A neutral nitrogen vacancy ($\mathrm{V_{N}}$) (site 4 of 4) in Ga$_{5}$AlN$_{6}$ in Pmm2, no. 25 (48 atoms per supercell, pure elements as reference) was studied in SevenNet-l3i5+D3(BJ) (machine-learned potential), where its formation energy equals 4.53 eV.

A palladium atom occupying an aluminum lattice site ($\mathrm{Pd_{Al}}$) (6-fold site) in delta-Al$_{3}$Ni$_{2}$ (1 out of 18) was studied in DFT-PBEsol, where its electronic density of states near the Fermi level (within about 0.4 eV) equals 0.378 states/eV per atom.

A neutral Rh vacancy (site 1 of 3) in La2Rh4AgAs3 in P-4m2 (30-atom cell) was studied in DFT-r2SCAN, where its electronic density of states near the Fermi level (within about 0.4 eV) equals 0.509 states/eV per atom.

Within r2SCAN+D3(BJ)-ATM, TiCu$_{8}$(110) surface in I4/mmm, no. 139 (10.9 Å thin film) is found to have a calculated energy gap of 0.00 eV.

Zr$_{10}$Mo$_{10}$B$_{2}$C$_{13}$ in P1, no. 1 (middle dopant–dopant configuration) was studied in DFT (LDA), where its electronic density of states near the Fermi level (within about 0.4 eV) equals 0.455 states/eV per atom.

Within HISS, Tl$_{2}$ReCl$_{6}$(111) surface in Fm-3m, no. 225 (22.5 Å thin film) (remark: not the ground state) is found to have an E$_{vac}$ − E$_{CBM}$ of 3.96 eV.

Within MACE-MPA-0 (machine-learned potential), AlInCu in Ima2, no. 46 is found to have a formation energy per atom of -0.01 eV/atom.

A sheet of VSnS$_{4}$ in P2/c, no. 13 (2-layer-thick film) was studied in HSE06+D3(BJ), where its valence band maximum below the vacuum level equals 7.14 eV.

A germanium atom occupying a silver lattice site ($\mathrm{Ge_{Ag}}$) in delafossite AgAlO$_{2}$ in R-3m, no. 166 (14.3% Ge-doped) was studied in DFT (LDA), where its calculated largest eigenvalue gap in the neighborhood of the Fermi level equals 1.117 eV and its calculated occupied-unoccupied gap equals 0.000 eV. Measurements on undoped AgAlO2 (R-3m) find an optical gap of 3.6 eV (powder, diffuse reflectance).

Hf$_{4}$GePN$_{2}$(11-20) surface in P-6m2, no. 187 (6.6 Å thin film) was studied in DFT-PBEsol, where its electronic density of states near the Fermi level (within about 0.2 eV) equals 0.526 states/eV per atom.

Within DFT-r2SCAN, a neutral As-on-P antisite (site 1 of 2) in TaNbAsP in P1 (24-atom cell, from the pure elements) is found to have a formation energy of 0.72 eV.

Within r2SCAN+D3(BJ), a neutral indium vacancy ($\mathrm{V_{In}}$) in Mg$_{2}$TiRh$_{4}$In in P4/mmm, no. 123 (supercell size: 32 atoms) is found to have an electronic density of states near the Fermi level (within about 0.4 eV) of 0.374 states/eV per atom.

Within DFT-HSE06, CoNiW$_{2}$P$_{4}$(11-20) surface in P-3m1, no. 164 (8.2 Å thin film) is found to have an electronic density of states near the Fermi level (within about 0.2 eV) of 0.385 states/eV per atom.

Within PET-OMat-S (machine-learned potential), LaPt2Zn4 in P42/mnm is found to have a compression modulus of 97 GPa.

Within r2SCAN+SOC, a niobium atom occupying a ruthenium lattice site ($\mathrm{Nb_{Ru}}$) in RuB$_{2}$ in Pmmn, no. 59 (1 out of 8) is found to have an electronic density of states near the Fermi level (within about 0.4 eV) of 0.196 states/eV per atom.

Within r2SCAN+SOC, a neutral titanium antisite on the zirconium site ($\mathrm{Ti_{Zr}}$) in Ti$_{4}$Zr$_{2}$C$_{5}$ in R-3m, no. 166 (supercell size: 33 atoms) is found to have an electronic density of states near the Fermi level (within about 0.4 eV) of 0.474 states/eV per atom.

MgAgP in F-43m was studied in TASK, where its calculated direct gap E$_{g}$,dir equals 1.153 eV.

Within HSEsol, a sheet of Mn$_{2}$CoO$_{6}$ in C2/m, no. 12 (1L) (remark: not the ground state) is found to have a net magnetic moment μ of 0.78 Bohr magnetons per atom.

YIrGe(010) surface in Pnma, no. 62 (8.5 Å thin film) was studied in r2SCAN+SOC, where its WF equals 3.72 eV.

Within DFT-HSE06, AuCu$_{2}$SiS$_{4}$(100) surface in I-42m, no. 121 (10.7 Å thin film) (remark: doubtful: it includes the strain energy of another functional's geometry) is found to have a surface energy of 0.42 J/m².

A neutral phosphorus vacancy ($\mathrm{V_{P}}$) in HfNiP in Pnma, no. 62 (24 atoms per supercell, pure elements as reference) was studied in DFT-HSE06 (remark: doubtful: it includes the strain energy of another functional's geometry), where its formation energy equals 3.75 eV.

Within TM, the (110) surface of FrCuAs in C2/m (11.9 Å film) (remark: doubtful: it includes the strain energy of another functional's geometry) is found to have a surface energy of 0.67 J/m².

Within DFT-PBEsol, a neutral platinum vacancy ($\mathrm{V_{Pt}}$) (next to 1 Au and 11 Pt) in Pt$_{8}$Au in I4/mmm, no. 139 (in the platinum-rich limit, using a cell of 27 atoms) is found to have a formation energy of 1.04 eV.

Within r2SCAN+SOC, Se substituting for S in Y8BTe4S3 in R-3m (1 in 6) is found to have an electronic density of states near the Fermi level (within about 0.4 eV) of 0.321 states/eV per atom.

Within DFT-r2SCAN, a lead atom occupying a palladium lattice site ($\mathrm{Pb_{Pd}}$) in Pd$_{2}$TeSe$_{6}$ in P-31m, no. 162 (1 out of 6) is found to have a lattice parameter a of 6.997 angstrom, a c lattice constant of 5.114 angstrom, an average distance from the impurity site to the 6 nearest atoms of 3.134 angstrom and a ΔV/V (per-atom volumes) of 9.770 %.

Within PET-OMAD-S (machine-learned potential), a germanium atom occupying an antimony lattice site ($\mathrm{Ge_{Sb}}$) in BiSbAs$_{2}$ in R3m, no. 160 (1 out of 7) (remark: doubtful: it includes the strain energy of another functional's geometry) is found to have a ΔE$_{sub}$ of 0.06 eV.

The (100) surface of Cs3H2F in I4/mmm (4.3 Å film) was studied in DFT-HSE06, where its calculated direct gap E$_{g}$,dir equals 3.278 eV.

Within MGGAC, the (100) surface of BaScSi in P4/nmm (4.8 Å film) is found to have a WF of 2.76 eV.

Within SCAN, WGe$_{2}$ in P6$_{2}$22, no. 180 is found to have a volume of 14.8 Å^3/atom.

Within DFT-r2SCAN, ScInAlN$_{3}$ in C2/c, no. 15 is found to have a minimum interatomic distance of 2.045 angstrom.

Within PBE0, FrLi3S2 in P-3m1 is found to have a median of the optical transition energies of 8.211 eV.

W$_{2}$Cr$_{4}$GeSi in P4/mmm, no. 123 was studied in MACE-MPA-0 (machine-learned potential), where its volume equals 13.2 Å^3/atom.